Simulation summary

Crystal	Space group	System	Method	Remark	Result	expt.
rhombohedral Fe3Ga2	#166	(10-11)-oriented surface, d_slab = 12.5 Å	MACE-MPA-0 (machine-learned potential)	-	surface energy σ 1.4 J m⁻²	-
V6AlGe	Pm-3	Pb substituting for Ge, 1 in 4	BEEF-vdW	doubtful: it includes the strain energy of another functional's geometry	substitution energy 2.4 eV	-
monoclinic GeO6Pd2	#12	free-standing 2D crystal, 1 layer thick	r2SCAN+D3(BJ)	-	IP 8.3 eV	-
monoclinic PSe3Sr	#14	-	MACE-MPA-0 (machine-learned potential)	-	V/N 28 Å^3/atom	volume 26.68 Å³/atom (diffraction)
Sr7Pd2Ag2	Imm2	neutral Sr vacancy (next to 3 Ag and 2 Pd), 33-atom cell	GGA-PBEsol	doubtful: a label or description may not fit the structure that was computed	density of states within about 0.4 eV of the Fermi energy 0.558 states/eV per atom	-
AlB2-type B2Sc	-	lead-for-scandium substitution, substitution level 1/8	HSE	-	density of states within about 0.4 eV of the Fermi energy 0.257 states/eV per atom	-
tetragonal C3Ta2W	#139	(001)-oriented surface, d_slab = 6.6 Å	r²SCAN	-	surface energy σ 1.5 J m⁻²	-
tetragonal IrPt	#129	(100)-oriented surface, d_slab = 6.8 Å	HSE	doubtful: it includes the strain energy of another functional's geometry	surface energy σ 2.7 J m⁻²	-